First-principles data

## Pb2Nb2O3(SeO3)4 [C2/c, no. 15]
optB88-vdW results
E_f: -1.6 eV atom⁻¹

## KBaB5O9 [P21/c]
rVV10 results
E_f: -2.7 eV atom⁻¹

## orthorhombic perovskite SrPbO3
revTPSS results
E_f: -1.8 eV atom⁻¹
lab value: formation enthalpy = -949.4 kJ/mol (powder, 298.15 K, isoperibol solution calorimetry in 6M HCl)

## BaSn2S5 [Pccn, no. 56]
HSE06 results
E_f: -0.9 eV atom⁻¹

## ReCl3 [R-3m]
vdW-DF-cx results
E_f: -0.8 eV atom⁻¹
lab value: formation enthalpy = -263.6 kJ/mol (hexagonal, 298 K)

## zircon-type YbPO4
rVV10 results
E_f: -2.9 eV atom⁻¹
lab value: formation enthalpy = -1937 kJ/mol, or -3.346 eV/atom (powder, 298 K, oxide-melt drop solution calorimetry)

## Th7Rh3 [P63mc]
PET-MAD (a learned potential that was trained on r²SCAN), at its own relaxed structure and not DFT's results
E_f: -0.7 eV atom⁻¹
lab value: formation enthalpy = -757.3 kJ/mol (hexagonal, 298 K)

## euclase (BeAlSiO4(OH))
SCAN results
E_f: -2.8 eV atom⁻¹
lab value: formation enthalpy = -2533 kJ/mol (euclase, 298 K)

## Cr3Si-type Mo3Si
LAK results
E_f: -0.3 eV atom⁻¹
lab value: formation enthalpy = -125.2 kJ/mol, or -0.3244 eV/atom (single crystal, 298 K)

## sursassite (Mn2Al3Si3O11(OH)3)
PBE results
E_f: -2.3 eV atom⁻¹

## Cs2AgF4 [Cmce]
rVV10 results
E_f: -2.3 eV atom⁻¹

## 1T-TiSe2
rVV10 results
E_f: -1.1 eV atom⁻¹

## SrBi2O6 [P-31m, no. 162]
rVV10 results
E_f: -1.5 eV atom⁻¹

## ZrIr [Pm-3m]
revPBE+D3 results
E_f: -0.8 eV atom⁻¹

## delta-AlO(OH) [Pmn21, no. 31]
revPBE results
E_f: -2.1 eV atom⁻¹
lab value: Al2O3(H2O) (boehmite, Cmcm): formation enthalpy = -1980.7 kJ/mol (298 K)

## RbSn2Br5 [I4/mcm, no. 140]
PBE0 results
E_f: -1.1 eV atom⁻¹

## LaV2Al20 [Fd-3m, no. 227]
vdW-DF2 results
E_f: -0.2 eV atom⁻¹

## Zr5Sn3 [P63/mcm, no. 193]
PBE0 results
E_f: -0.7 eV atom⁻¹
lab value: formation enthalpy = -569.6 kJ/mol, or -0.7379 eV/atom (direct synthesis calorimetry)

## Magnéli phase Ti4O7
BLYP results
E_f: -3.1 eV atom⁻¹
lab value: formation enthalpy = -3.2078 eV/atom (single crystal, 298.15 K, 3rd law equilibria)

## cubic spinel CdIn2O4
r²SCANh results
E_f: -1.7 eV atom⁻¹

## InF3 [R-3c, no. 167]
PET-MAD (a learned potential that was trained on r²SCAN), at its own relaxed structure and not DFT's results
E_f: -2.8 eV atom⁻¹
lab value: formation enthalpy = -1189 kJ/mol

## BaB6 [Pm-3m, no. 221]
r²SCAN+D3 results
E_f: -0.5 eV atom⁻¹
lab value: formation enthalpy = -79.6 kcal/mol, or -0.493 eV/atom (298 K)

## AlB2-type MnB2
MS2 results
E_f: -0.3 eV atom⁻¹
lab value: formation enthalpy = -63.3 kJ/mol, or -0.2187 eV/atom (298 K, solution calorimetry)

## daubréelite (FeCr2S4)
RPBE results
E_f: -0.6 eV atom⁻¹
lab value: formation enthalpy = -566.8 kJ/mol (daubreelite, 298.15 K)